Simulation summary

Within PBE, MnPdCoFe (space group Pmmm) is found to have a net magnetic moment of 2.14 μB per atom.

Within PBE, Al2Sc3N5 (space group R-3m) is found to have a mean electron effective mass of 0.34 electron masses.

Within Stillinger-Weber (force field), ZnCd2SeTe2 (space group Imm2) (+3% biaxial strain in the (100) plane) is found to have a volume of 30.8 Å³ per atom.

Within WC, anatase TiO2 (space group I41/amd) is found to have a formation energy of -3.30 eV per atom. Experimentally, it has a formation enthalpy of -218.1 kcal/mol (anatase, 298 K).

Zn4GeBr4 (space group P-43m) was studied in PET-OMat-S (machine-learned potential), where its lowest optical phonon at the zone centre (negative if imaginary) equals -114.3 cm⁻¹.

GeSi2O6 (space group C2) (-4.5% biaxial strain in the (001) plane) was studied in rigid-ion Morse (force field), where its energy relative to the unstrained cell equals 14.13 meV/atom and its mean in-plane stress, positive in tension equals -3.955 GPa.

Mg3SSe2 (space group Imm2) was studied in PBEsol, where its lowest optical phonon at the zone centre (negative if imaginary) equals 69.45 cm⁻¹, its mean electronic relative permittivity equals 4.542 and its long-wavelength refractive index (mean over directions) equals 2.131.

Within PBE, Cr2CsO6 (space group Fd-3m) is found to have a density of 4.617 g/cm³, a mean distance to the nearest neighbour of 1.979 Å, a lattice constant a of 9.857 Å and a mean distance from the Cr site to its 6 nearest neighbours of 1.837 Å.

Si5Ge3Sn2 (space group R3m) (-1.5% biaxial strain in the (0001) plane) was studied in PBE, where its lattice constant a equals 4.029 Å, its lattice constant c equals 50.53 Å, its density equals 4.178 g/cm³, its mean distance to the nearest neighbour equals 2.443 Å, its shortest distance from Sn to its first shell of neighbours equals 2.533 Å and its longest distance from Sn to its first shell of neighbours equals 2.676 Å.

Within LDA, Pd2BaP2 (space group P4/mmm) (at 1 GPa) is found to have a density of states within about 0.2 eV of the Fermi level of 0.341 states/eV per atom.

Within PBE, Hf4CN3 (space group C2/m) (+3% biaxial strain in the (001) plane) (remark: doubtful) is found to have an energy relative to the unstrained cell of 34.13 meV/atom.

Within PBEsol, NbSSe (space group P3m1) (+2.4% biaxial strain in the (0001) plane) (remark: doubtful) is found to have a density of states within about 0.4 eV of the Fermi level of 0.721 states/eV per atom.

Within rev-vdW-DF2, SiC3 (space group P-4m2) is found to have a shear modulus (Hill average) of 265.9 GPa, a Young's modulus (Hill average) of 604.0 GPa, an elastic constant C11 of 639.0 GPa, an elastic constant C12 of 19.12 GPa and an elastic constant C13 of 130.2 GPa.

rock-salt cesium chloride was studied in PBEsol, where its volume equals 41.1 Å³ per atom. Experimentally, CsCl (Fm-3m) has a volume of 43.24 Å³/atom (diffraction).

Sr3FeWO7 (space group I4mm) was studied in PBE, where its volume equals 13.9 Å³ per atom.

In2CO (space group R-3m) (-1.6% uniaxial strain along [0001]) was studied in PBE, where its lattice constant a equals 3.440 Å, its lattice constant c equals 16.26 Å, its density equals 7.701 g/cm³, its mean distance to the nearest neighbour equals 2.376 Å, its shortest distance from O to its first shell of neighbours equals 2.466 Å and its longest distance from O to its first shell of neighbours equals 2.466 Å.